Computed values

LiHfPtAl (F-43m), neutral Pt vacancy, 32-atom cell
functional: GW (G0W0 from r2SCAN)
theoretical widest gap near the Fermi level: 0.980 eV
theoretical gap between filled and empty levels: 0.980 eV

Hg2TeBr3 (P21/c), In substituting for Hg (4-fold site), 6.25% In
functional: HSE06+D3(BJ)
theoretical widest gap near the Fermi level: 1.705 eV
theoretical gap between filled and empty levels: 0.784 eV
net spin moment of the cell: 1 μB
largest spin moment on one atom: 0.321 μB
experiment: undoped Hg2TeBr3 (P21/c): band gap = 2.03 eV (optical absorption edge)

Si10C9Br (Cm), close pair
functional: r2SCAN meta-GGA
remark: doubtful: the cells may differ in a second way, such as a distortion that only some of them made, so their differences needn't come from the stated change
theoretical widest gap near the Fermi level: 0.205 eV
theoretical gap between filled and empty levels: 0.000 eV

SiS2 (P21/c), Zn substituting for Si, 1 in 12
functional: HSE06+D3(BJ)
theoretical widest gap near the Fermi level: 3.075 eV
theoretical gap between filled and empty levels: 0.493 eV
net spin moment of the cell: 2 μB
largest spin moment on one atom: 0.325 μB

wolframite-type ScTaO4 (P2/c), Re substituting for Sc, 1 in 4
functional: HSE06 hybrid DFT
theoretical widest gap near the Fermi level: 2.107 eV
theoretical gap between filled and empty levels: 1.258 eV
net spin moment of the cell: 2 μB
largest spin moment on one atom: 1.790 μB

Cu2MoO5 (C2/m), neutral O vacancy (4-fold site), 32-atom cell
functional: HSE06 hybrid DFT
remark: doubtful
theoretical widest gap near the Fermi level: 0.751 eV

orthorhombic MgZnGa2Al2O8 (Imm2), neutral hydrogen in an interstitial position, 28 atoms per supercell
functional: DFT-LDA
remark: doubtful
theoretical widest gap near the Fermi level: 1.178 eV

monoclinic Mg2Zn3S4Se (Cm)
functional: r2SCAN meta-GGA
theoretical widest gap near the Fermi level: 2.742 eV
theoretical gap between filled and empty levels: 2.742 eV

monoclinic KLaSiSe4 (P21)
functional: HSE06 hybrid DFT
theoretical widest gap near the Fermi level: 3.142 eV
theoretical gap between filled and empty levels: 3.142 eV

GaAl5P6 (P-4m2)
functional: AM05
theoretical widest gap near the Fermi level: 1.515 eV
theoretical gap between filled and empty levels: 1.515 eV

Sc4C3 (I-43d)
functional: HSEsol
theoretical widest gap near the Fermi level: 0.936 eV
theoretical gap between filled and empty levels: 0.936 eV

monoclinic SrCa5S6 (C2/m), substitutional bromine impurity at the sulfur site (site 2 of 2), 1 in every 24 substituted
functional: vdW-DF2
theoretical widest gap near the Fermi level: 2.510 eV
theoretical gap between filled and empty levels: 0.000 eV

orthorhombic Cu2CdSnS2Se2 (Fmm2), substitutional gallium impurity at the tin site, 1 in every 4 substituted
functional: DFT-LDA
theoretical widest gap near the Fermi level: 0.306 eV
theoretical gap between filled and empty levels: 0.000 eV

WMoSe2Te2 (P-3m1), As substituting for Te (site 2 of 2), 1 in 16
functional: HSE06+D3(BJ)
theoretical widest gap near the Fermi level: 0.765 eV
theoretical gap between filled and empty levels: 0.000 eV

wurtzite-derived Mg2PN3
functional: GW (G0W0 from r2SCAN)
theoretical widest gap near the Fermi level: 5.456 eV
theoretical gap between filled and empty levels: 5.456 eV
experiment: optical gap = 5.0 eV (at an unstated temperature, by diffuse reflectance spectroscopy)

LaZnSbS (R-3m), Te substituting for Sb, 1 in 8
functional: HSE06 hybrid DFT
theoretical widest gap near the Fermi level: 0.267 eV
theoretical gap between filled and empty levels: 0.000 eV

4H-SiC
functional: HSE06 hybrid DFT
theoretical widest gap near the Fermi level: 3.196 eV
theoretical gap between filled and empty levels: 3.196 eV
experiment: band gap = 3.1 eV (4H, 298 K)

tetragonal Al2CO (P-4m2)
functional: DD-RSH-CAM
theoretical widest gap near the Fermi level: 2.510 eV
theoretical gap between filled and empty levels: 2.510 eV

SnGeTe2 (Pm), In substituting for Ge (site 2 of 2), 1 in 8
functional: r2SCAN-L
theoretical widest gap near the Fermi level: 0.311 eV
theoretical gap between filled and empty levels: 0.000 eV

trigonal Zr2TiSe6 (P-3m1)
functional: B3LYP
theoretical widest gap near the Fermi level: 1.001 eV
theoretical gap between filled and empty levels: 1.001 eV

hexagonal GaP
functional: HSE06 hybrid DFT
theoretical widest gap near the Fermi level: 2.176 eV
theoretical gap between filled and empty levels: 2.176 eV
experiment: GaP (P63mc): band gap = 2.19 eV (nanostructure, film, 10 K, photoluminescence excitation)

cubic Fr2NaRhF6 (Fm-3m)
functional: DD-r2SCANH
theoretical widest gap near the Fermi level: 7.314 eV
theoretical gap between filled and empty levels: 7.314 eV

rhombohedral Cd2Zn3SSe4 (R3m)
functional: HSE12s
theoretical widest gap near the Fermi level: 1.993 eV
theoretical gap between filled and empty levels: 1.993 eV

tetragonal Ag5PO4Se (P4/nmm), substitutional silicon impurity at the phosphorus site, 1 in every 4 substituted
functional: HSE06 hybrid DFT
theoretical widest gap near the Fermi level: 1.274 eV
theoretical gap between filled and empty levels: 0.000 eV

monoclinic CaBi2O4 (C2/m)
functional: GW (G0W0 from HSE06)
theoretical widest gap near the Fermi level: 3.174 eV
theoretical gap between filled and empty levels: 3.174 eV

Cu2ZnSnS4 (I-42m)
functional: evGW0@r2SCAN
theoretical widest gap near the Fermi level: 0.518 eV
theoretical gap between filled and empty levels: 0.518 eV

tetragonal MgCdZn2O4 (I-42m)
functional: PBEsol+SOC
theoretical widest gap near the Fermi level: 0.790 eV
theoretical gap between filled and empty levels: 0.790 eV

rhombohedral MgZn6O7 (R3m)
functional: HSE06 hybrid DFT
theoretical widest gap near the Fermi level: 2.580 eV
theoretical gap between filled and empty levels: 2.580 eV

rhombohedral HgZn4S2Te3 (R3m), neutral sulfur-site vacancy (site 2 of 2), 40 atoms per supercell
functional: r2SCAN meta-GGA
theoretical widest gap near the Fermi level: 0.352 eV
theoretical gap between filled and empty levels: 0.352 eV

triclinic Al8As5Sb3 (P1), substitutional tellurium impurity at the antimony site (site 3 of 3), 1 in every 6 substituted
functional: mBJ
theoretical widest gap near the Fermi level: 1.692 eV
theoretical gap between filled and empty levels: 0.000 eV

rhombohedral In3Ga2AlN6 (R3), substitutional silicon impurity at the gallium site (site 1 of 2), 1 in every 4 substituted
functional: HSE06 hybrid DFT
theoretical widest gap near the Fermi level: 1.280 eV
theoretical gap between filled and empty levels: 0.000 eV

monoclinic Ga2O3
functional: LDA+U
theoretical widest gap near the Fermi level: 2.272 eV
theoretical gap between filled and empty levels: 2.272 eV
experiment: band gap = 4.7 eV (β)